{"formula": "Al4Bi3Sb", "sg": "I4mm", "xc": "hybrid DFT (HSE06)", "remark": "doubtful: it relaxed to a cell whose proportions differ from the given one's by over 8%", "E_form [eV atom⁻¹]": 0.00}
{"formula": "Sn7Ni2La3", "sg": "#65", "case": "-0.8% uniaxial strain along [010]", "xc": "optPBE-vdW", "computed band gap E_g [eV]": 0.00}
{"formula": "Ag2MnSeO6", "sg": "R3", "case": "spins parallel", "xc": "WC+U", "net spin moment [μ_B/atom]": 0.30}
{"formula": "VBaCl6", "sg": "#148", "case": "spins parallel", "xc": "DFT (PBEsol)", "maximum spin magnetic moment on a single atom [μ_B]": 1.032}
{"formula": "A15 PbV3", "xc": "PBEsol+DMFT", "computed band gap E_g [eV]": 0.00, "expt.": "band gap 0 eV (A15, a metal, no gap)"}
{"formula": "GeSiO4", "sg": "#5", "xc": "DFT (LDA)", "computed min. direct gap [eV]": 4.253}
{"formula": "Hf2TiWNi2Si6", "sg": "Cm", "xc": "DFT (r2SCAN)", "lattice parameter a [angstrom]": 7.373, "cell parameter along the b axis [angstrom]": 7.247, "unit cell dimension c [angstrom]": 6.886, "mass per unit volume [g/cm3]": 8.191, "mean distance to the closest neighbouring atom [angstrom]": 2.490, "angle β between the conventional lattice vectors a and c [deg]": 105.5}
{"formula": "NiPtFe3Mn", "sg": "#25", "xc": "DFT (PBEsol)", "remark": "doubtful", "lattice parameter a [angstrom]": 2.559, "cell parameter along the b axis [angstrom]": 3.589, "unit cell dimension c [angstrom]": 7.618, "mass per unit volume [g/cm3]": 11.30, "mean distance to the closest neighbouring atom [angstrom]": 2.449, "d_min(Pt–first shell) [angstrom]": 2.559}
{"formula": "NbTa2VC3", "sg": "R3m", "xc": "DFT (r2SCAN)", "mean density of states in a window of roughly ±0.2 eV centred on E_F [states/eV per atom]": 0.411}
{"formula": "Ru3WZr2Si3", "sg": "#38", "xc": "DFT (LDA)", "mean density of states in a window of roughly ±0.2 eV centred on E_F [states/eV per atom]": 0.570}
{"formula": "Ru2CaSrO6", "sg": "#12", "xc": "DFT (r2SCAN)", "E_form [eV atom⁻¹]": -1.98}
{"formula": "Ba2WO5", "sg": "Pnma", "case": "+0.75% shear strain between [001] and [100]", "xc": "DFT (PBEsol)", "computed min. direct gap [eV]": 2.872, "expt.": "unstrained Ba2WO5 (Pnma): band gap 3.9 eV (powder, UV-vis diffuse reflectance)"}
{"formula": "ScIn3N4", "sg": "P-43m", "xc": "hybrid DFT (HSE06)", "mean atomic volume [Å^3/atom]": 15.2}
{"formula": "Bi2Te3O10", "sg": "#15", "case": "-2.25% biaxial strain in the (001) plane", "xc": "revTPSS", "computed band gap E_g [eV]": 2.67}
{"formula": "LuCu6S8", "sg": "Fm-3m", "xc": "SevenNet-l3i5 (machine-learned potential)", "mean atomic volume [Å^3/atom]": 22.7}
{"formula": "Hf2FePtSb2", "sg": "I-42d", "case": "-2.4% biaxial strain in the (001) plane", "xc": "r2SCAN+rVV10", "effective mass of electrons [m_e]": 1.87}